According to PBEsol, NiPtSi2 [Pmn21] (at p = 9 GPa) has an atomic volume of 12.8 Å^3/atom.
According to PBEsol, MgCdZn6O8 [Cm] (-0.5% biaxial strain in the (001) plane) has an atomic volume of 12.2 Å^3/atom.
At the rigid-ion Morse (force field) level, Ca2O6TiZr [P4/mcc] shows an atomic volume of 12.3 Å^3/atom.
At the MACE-MPA-0 (machine-learned potential) level, Se10Ta3V [Cm] (under biaxial strain of -1% in the (001) plane) (remark: doubtful: it relaxed to a cell whose proportions differ from the given one's by over 8%) shows an atomic volume of 30.3 Å^3/atom.
According to PET-MAD-S 1.6 (machine-learned potential), AlGa2Sb3 [P3m1] (under biaxial strain of +1% in the (10-10) plane) has an atomic volume of 29.6 Å^3/atom.
At the SevenNet-0 (machine-learned potential) level, BC2P [P2221] (-1.2% axial strain in the [100] direction) (remark: doubtful: it relaxed to a cell whose proportions differ from the given one's by over 8%) shows an atomic volume of 8.1 Å^3/atom.
According to r2SCAN+D3(BJ), MoSTe [R3m] (+1% axial strain in the [1-100] direction) has an atomic volume of 21.2 Å^3/atom.
According to SevenNet-l3i5 (machine-learned potential), 4H-SeZn has an atomic volume of 23.7 Å^3/atom. In the lab, SeZn (F-43m) shows a volume of 22.55 Å³/atom (diffraction).
At the PET-OMAD-S (machine-learned potential) level, half-Heusler YNiBi [F-43m] (+1.5% biaxial strain in the (001) plane) shows an atomic volume of 22.3 Å^3/atom.
According to CHGNet 0.3.0 (machine-learned potential), Hf2LaO7Sc [C2] (+0.8% axial strain in the [010] direction) has an atomic volume of 16.4 Å^3/atom.
According to PET-OMat-S (machine-learned potential), CuO [P63mc] has an atomic volume of 11.5 Å^3/atom. As measured, CuO (C2/c) has a volume of 10.13 Å³/atom (diffraction).
According to MEAM (force field), CoNi [R-3m] has an atomic volume of 11.0 Å^3/atom.
At the PBEsol level, NbO8TaY2 [P-4m2] (under biaxial strain of -0.5% in the (100) plane) shows an atomic volume of 14.5 Å^3/atom.
At the PET-OMat-S (machine-learned potential) level, BiS2Tl [R-3m] shows an atomic volume of 27.7 Å^3/atom. Experiment gives BiS2Tl (R-3m) a volume of 26.59 Å³/atom (295 K, diffraction).
At the LDA level, rutile O2Ti [P42/mnm] (under biaxial strain of +1.5% in the (100) plane) shows an atomic volume of 10.2 Å^3/atom. Experimentally, unstrained O2Ti (P42/mnm) has a volume of 10.38 Å³/atom (diffraction).
According to PBEsol, CO2 [P6222] (at p = 9 GPa) has an atomic volume of 7.8 Å^3/atom. When CO2 (Pa-3) at ambient pressure is measured, the volume is 14.82 Å³/atom (150 K, diffraction).
At the PBE level, BMn3V3 [Fd-3m] shows an atomic volume of 11.7 Å^3/atom.
At the PBE+D3(BJ) level, Pt2SSe7Zr2 [P3m1] shows an atomic volume of 21.9 Å^3/atom.
According to SevenNet-0 (machine-learned potential), Ba2LaNaO12Ti4 [P4/mmm] has an atomic volume of 12.5 Å^3/atom.
According to PBEsol, C5Hf4W [R-3m] has an atomic volume of 11.7 Å^3/atom.
According to rev-vdW-DF2, Pb2SSe [P4/nmm] (started as P4/nmm) has an atomic volume of 28.0 Å^3/atom.
At the SevenNet-l3i5 (machine-learned potential) level, CN2Zr3 [C2/m] (+3% axial strain in the [100] direction) shows an atomic volume of 12.8 Å^3/atom.
At the r2SCAN level, Cl6Cs2Pt [Fm-3m] (+1.5% axial strain in the [001] direction) shows an atomic volume of 30.9 Å^3/atom. Experimentally, unstrained Cl6Cs2Pt (Fm-3m) has a volume of 29.41 Å³/atom (diffraction).
At the PBEsol level, AgCuIn [Imm2] shows an atomic volume of 16.5 Å^3/atom.